First-principles data

[HSE06] CsRbK2S2 (P4mm): computed band gap = 3.19 eV
[PBEsol] CdP2 (cadmium phosphide) (Pna21, No. 33), -1.2% (001) biaxial strain: computed band gap = 1.33 eV; vs experimental value: unstrained CdP2 (P43212): band gap 2.06 eV (single crystal, 300 K)
[HSE06] CuScCl4 (copper scandium chloride) (I-4, No. 82): computed band gap = 4.00 eV
[GW (G₀W₀@r²SCAN)] Bi3O4Br (P4/mmm): computed band gap = 1.64 eV
[revTPSS] AuGaTe2 (gold gallium telluride) (P3m1, No. 156): computed band gap = 0.00 eV
[RS-DDH] Rb2LiIrBr6 (rubidium lithium iridium bromide) (P-3m1, No. 164), -2.4% (11-20) biaxial strain: computed band gap = 4.06 eV
[SOGGA11-X] ordered Mg0.5Zn0.5Se (R3m, No. 160), -3% (0001) biaxial strain: computed band gap = 4.69 eV
[Hartree-Fock] c-BN: computed band gap = 13.72 eV; vs experimental value: band gap 6.17 eV (zincblende)
[r²SCAN+D3(BJ)+SOC] RbTaSI4 (C2), on the lattice of RbTaSBr4: computed band gap = 0.94 eV
[HSE06] Cs2K3NaH4F2 (C2, No. 5), +1% (001) biaxial strain: computed band gap = 4.18 eV
[CAM-B3LYP] Au2CdSiSeS2Te (Cm, No. 8): computed band gap = 3.14 eV
[HSE06] BaZnOTe (P63mc): computed band gap = 2.98 eV
[PBEsol+D3] LiO (C2/m): computed band gap = 2.57 eV; vs experimental value: LiO (P63/mmc): optical gap 3.0 eV (powder, 295 K, UV/Vis diffuse reflectance)
[DD-RSH-CAM+SOC] Cs2KZrOH5 (I4mm, No. 107), -1% strain applied along the [100] axis: computed band gap = 4.71 eV
[HSE06] BiAsO4 (Pbcn, No. 60): computed band gap = 4.29 eV
[HSE06] double perovskite LiLa2NbO6, sheared by +3% between the [001] and [010] axes: computed band gap = 5.12 eV
[WC] CrB-type YGe: computed band gap = 0.00 eV; vs experimental value: band gap 0 eV (metallic, no gap)
[vdW-DF-C09] Li2TlAlSe4 (lithium thallium aluminum selenide) (I-4, No. 82), -3% biaxial strain in (001), no Poisson relaxation: computed band gap = 1.47 eV
[HSE06] Mg4SnSe2Te3 (R3m, No. 160), +1% (0001) biaxial strain: computed band gap = 0.37 eV
[PBE0] BeZn2OTe2 (P63mc, No. 186): computed band gap = 1.08 eV
[optB88-vdW] CdTi5 intermetallic (P-6m2, No. 187), P = 10 GPa: computed band gap = 0.00 eV
[LDA] Si5C (P3m1, No. 156), P = 4 GPa: computed band gap = 0.00 eV
[r²SCAN+rVV10] ZrNi2 (Fd-3m): computed band gap = 0.00 eV
[GW (G₀W₀@PBE)] Tl2Ga2S3Te (P3m1), at 1.5 GPa: computed band gap = 0.25 eV
[LDA] Cd6S5Se (P31m, No. 157): computed band gap = 0.75 eV
[DD-r²SCANH] wurtzite ZnS (P63mc, No. 186): computed band gap = 3.91 eV; vs experimental value: band gap 3.91 eV (2H, 2 K, gap at Gamma)
[DD-RSH-CAM] Cs2Ac2SeS3 (Pm, No. 6), +0.8% strain applied along the [100] axis: computed band gap = 4.25 eV
[HSE06] SrLaAg2Ga2 intermetallic (P-3m1, No. 164), -1.2% strain applied along the [11-20] axis (remark: doubtful: it relaxed to a cell whose proportions differ from the given one's by over 8%): computed band gap = 0.00 eV
[GW (G₀W₀@r²SCAN)] Pb2ClF5 (I4mm): computed band gap = 3.90 eV
[HSEsol] Hf2Zr4Ni3Ru3 intermetallic (I4/mmm, No. 139): computed band gap = 0.00 eV
[r²SCAN] ZrGeO4 (I41/amd, No. 141), -1% (001) biaxial strain: computed band gap = 5.14 eV
[LDA] Al3Au4Sn (Im-3m): computed band gap = 0.00 eV